formula, space group, system, theory, remark, result, experiment
Sr2AgAs, "R-3m, No. 166", -, WC, -, electron effective mass 0.25 electron masses, -
WTi5C3N3, "P4mm, No. 99", -, r2SCAN, -, formation energy -1.30 eV per atom, -
CaCdF4, "P4/mmm, No. 123", 1 + 1 superlattice, PBEsol, -, formation energy -3.06 eV per atom, -
AuAg4, "I4/m, No. 87", at 10 GPa, r2SCAN+SOC, -, volume 16.1 Å³ per atom, -
HfS2, "Fd-3m, No. 227", -, r2SCAN, without LO-TO splitting, highest zone-center phonon 335 cm⁻¹, "HfS2 (1T, P-3m1): highest zone-centre phonon 340.2 cm⁻¹ (300 K, Raman scattering)"
stannite-type Cu2CoGeSe4, -, -, HSE12, -, largest spin moment on one atom 2.576 μB, -
ordered W0.5Mo0.5O3, "R3m, No. 160", at 6 GPa, HSE06, without LO-TO splitting, highest zone-center phonon 1129 cm⁻¹, -
Ga6BAs7, "R3m, No. 160", -, HSE06, -, electron effective mass 0.12 electron masses, -
ordered Rb2Sn1.5Ge0.5SbBi, "Cm, No. 8", -, PET-OMat-S+D3(BJ) (machine-learned potential), -, formation energy -0.26 eV per atom, -
trigonal Se, "P3121, No. 152", +3% biaxial strain in the (0001) plane, r2SCAN+D3(BJ), -, strain normal to the (0001) plane -1.177 %, -
Na3NbSe4, "I-43m, No. 217", -, HSE06, -, volume 26.1 Å³ per atom, -
AcKSe2, R-3m, -3% biaxial strain in the (0001) plane, r2SCAN, -, computed band gap 2.73 eV, -
CsBeBrCl2, "Cc, No. 9", -, HSE06, -, computed smallest direct gap 6.450 eV, -
SrMgAl, "P4/nmm, No. 129", -, PET-OMAD-S (machine-learned potential), -, elastic constant C44 20.93 GPa; Poisson's ratio (Hill average) 0.269; longitudinal speed of sound in a polycrystal 4.461 km/s; transverse speed of sound in a polycrystal 2.507 km/s; elastic Debye temperature 271.9 K, -
Sc2HfZnN, "P4/mmm, No. 123", -, PBEsol, -, bulk modulus 132 GPa, -
CuAl2, "P2/m, No. 10", -, PET-MAD-S 1.6 (machine-learned potential), -, formation energy -0.10 eV per atom, "CuAl2 (θ, I4/mcm): formation enthalpy -40.2 kJ/mol"